DFT results

When NbTe2 (space group R3m) is calculated with optB88-vdW, the cell volume per atom is 28.6 Å³/atom. Experiment gives NbTe2 (C2/m) a volume of 26.20 Å³/atom (diffraction).
When ScBi2S4Br (space group C2/m) is calculated with HSE06, the lattice parameter a is 12.69 Å, the cell length b is 3.830 Å, the lattice parameter c is 9.662 Å, the density is 5.418 g cm⁻³, the average nearest-neighbor distance is 2.683 Å and the angle β between the conventional lattice vectors a and c is 118.9 °.
We ran HSE06 on YPd2Al3 (space group P6/mmm) and found that its E_f is -1.00 eV per atom.
When HIrS2 (space group P3m1) is calculated with PET-OMat-S (machine-learned potential), the elastic constant C44 is 0.82 GPa and the Voigt-Reuss-Hill Poisson ratio ν_VRH is 0.294.